Calculated properties

Compound & Symmetry & Case & experiment & Method & Average volume per atom [A^3/atom] \\
\hline
B20 ruthenium monosilicide & - & +2.4% uniaxial strain parallel to [110] & - & PBEsol & 13.0 \\
body-centered cubic silver & - & - & Ag (Fm-3m): volume = 16.87 Å³/atom (diffraction) & OFR2 & 16.9 \\
Co2Pt2Ni & Imm2 & -0.75% biaxial strain in the (001) plane & - & CHGNet 0.3.0 (machine-learned potential) & 12.9 \\
Ni₅Ag₂Sn & I4/mmm, tetragonal & - & - & HSE06 & 13.2 \\
titanium aluminum carbide 312 MAX phase & - & (112̄0) in-plane biaxial strain of -2% & - & TM & 12.2 \\
RbCd4P2As & R-3m & - & - & r2SCAN & 26.1 \\
PbBeZnSe₃ & P3m1, trigonal & - & - & PBEsol & 24.3 \\
Nb₂TiSiC₄ & P3m1, trigonal & - & - & HSE06 & 12.8 \\